Simulation summary

At the LDA level, CdHg3S4 [Pc] (remark: doubtful: it includes the strain energy of another functional's geometry) shows a total-energy difference E − E(ordered I-42m) of -0.670 meV/atom.

According to SevenNet-l3i5+D3(BJ) (machine-learned potential), Ga4In2SeS5 [Cm] (applied [010]–[100] shear of +3.6%) has a strain energy of 0.973 meV/atom and a shear stress of 0.363 GPa.

At the MACE-MPA-0 (machine-learned potential) level, BiGa2Sr2 [Cmmm] shows an average volume per atom of 30.1 A^3/atom.

At the MACE-MPA-0 (machine-learned potential) level, Zr2HfGeO8 [I4/mmm] shows an E_f of -2.91 eV/atom.

According to PBEsol, Al2YInN4 [P3m1] has a computed band gap E_g of 1.31 eV.

According to PBEsol, CoCuO4 [I41md] (on the lattice of IrCuO4) has an elastic stiffness c13 of 53.21 GPa, an elastic stiffness c33 of 170.9 GPa, an elastic stiffness c44 of 38.96 GPa, a maximum local spin moment of 1.001 μ_B, a polycrystalline Poisson's ratio ν (Hill average) of 0.268 and an aggregate compressional wave velocity V_P of 5.478 km s⁻¹.

Experiment gives In2BaO4 (monoclinic, P21/c) a band gap of 2.8 eV (powder, diffuse reflectance). At the DD-r²SCANH level, In2BaO4 [R-3m] shows a computed band gap E_g of 3.10 eV.

According to r2SCAN, TiHf7C2N2 [Pmm2] has a computed band gap E_g of 0.00 eV.